| Crystal | Symmetry | Method | Result | expt. |
|---|---|---|---|---|
| HfZrN2 | P4mm | PET-MAD-S 1.6 (machine-learned potential) | C44 98.60 GPa; Poisson's ratio (Voigt–Reuss–Hill average) 0.245; polycrystalline longitudinal sound velocity 6.171 km/s; aggregate shear-wave velocity VS 3.584 km/s; Debye temperature ΘD from the average sound velocity 518.6 K | - |
| magnesium metagermanate | R32, No. 155 | rigid-ion Morse (force field) | C44 87.78 GPa; Poisson's ratio (Voigt–Reuss–Hill average) 0.289; polycrystalline longitudinal sound velocity 8.142 km/s; aggregate shear-wave velocity VS 4.432 km/s; Debye temperature ΘD from the average sound velocity 688.0 K | MgGeO3 (ilmenite structure, R-3): longitudinal speed of sound 7.97 km/s (polycrystal), transverse speed of sound 4.21 km/s (polycrystal) |
| InGaSe2 | R3m | PET-OMAD-S+D3(BJ) (machine-learned potential) | C44 15.30 GPa | - |
| Sn3GeS4Se4 | P-3m1, No. 164 | PET-OMAD-S+D3(BJ) (machine-learned potential) | C44 15.86 GPa; Poisson's ratio (Voigt–Reuss–Hill average) 0.278 | - |
| rhodium | - | DFT (PBE) | C44 187.9 GPa; Poisson's ratio (Voigt–Reuss–Hill average) 0.249; polycrystalline longitudinal sound velocity 6.183 km/s; aggregate shear-wave velocity VS 3.576 km/s; Debye temperature ΘD from the average sound velocity 489.8 K | C44 184 GPa (single crystal), Poisson's ratio 0.26 (fcc, 298 K, annealed), longitudinal speed of sound 6 km/s (polycrystal), transverse speed of sound 3470 m/s, Debye temperature 512 K (compiled low-temperature limit) |
| potassium gadolinium molybdenum oxide KGdMo2O6 | P4/mmm, No. 123 | PET-OMat-S (machine-learned potential) | C44 52.01 GPa | - |
| titanium | Fm-3m, No. 225 | DFT-LDA | C44 57.18 GPa | - |
| BeZnSeTe | P3m1, No. 156 | MACE-MPA-0 (machine-learned potential) | C44 25.26 GPa; Poisson's ratio (Voigt–Reuss–Hill average) 0.299; polycrystalline longitudinal sound velocity 4.306 km/s; aggregate shear-wave velocity VS 2.304 km/s; Debye temperature ΘD from the average sound velocity 268.2 K | - |
| indium monosulfide | Fm-3m, No. 225 | DFT (PBEsol) | C44 16.32 GPa | - |
| Ti3Hf3C4Si2 | P3m1, No. 156 | SevenNet-l3i5 (machine-learned potential) | C44 118.5 GPa; Poisson's ratio (Voigt–Reuss–Hill average) 0.256; polycrystalline longitudinal sound velocity 6.232 km/s; aggregate shear-wave velocity VS 3.571 km/s; Debye temperature ΘD from the average sound velocity 496.7 K | - |
| LuTiSeO6 | P312, No. 149 | MACE-MPA-0 (machine-learned potential) | C44 73.50 GPa | - |
| μ-Ta6Co7 | - | EAM (force field) | C44 33.48 GPa | - |
| zinc lead selenide ZnPbSe2 | R-3m, No. 166 | PET-OMAD-S (machine-learned potential) | C44 26.01 GPa; Poisson's ratio (Voigt–Reuss–Hill average) 0.353; polycrystalline longitudinal sound velocity 3.372 km/s; aggregate shear-wave velocity VS 1.606 km/s; Debye temperature ΘD from the average sound velocity 189.4 K | - |
| scandium aluminate | R3c, No. 161 | rigid-ion Morse (force field) | C44 95.56 GPa; Poisson's ratio (Voigt–Reuss–Hill average) 0.285; polycrystalline longitudinal sound velocity 9.432 km/s; aggregate shear-wave velocity VS 5.173 km/s; Debye temperature ΘD from the average sound velocity 795.9 K | ScAlO3 (Pnma): longitudinal speed of sound 9.25 km/s (polycrystal, bulk density 4.15 g/cm3); ScAlO3 (perovskite, Pnma): transverse speed of sound 5.72 km/s (isotropic aggregate value) |
| TaSi5C6 | R3 | PET-OMAD-S (machine-learned potential) | C44 119.2 GPa; Poisson's ratio (Voigt–Reuss–Hill average) 0.240; polycrystalline longitudinal sound velocity 8.663 km/s; aggregate shear-wave velocity VS 5.065 km/s; Debye temperature ΘD from the average sound velocity 752.0 K | - |
| Ba3SSe2 | P-6m2, No. 187 | PET-OMat-S+D3(BJ) (machine-learned potential) | C44 24.65 GPa | - |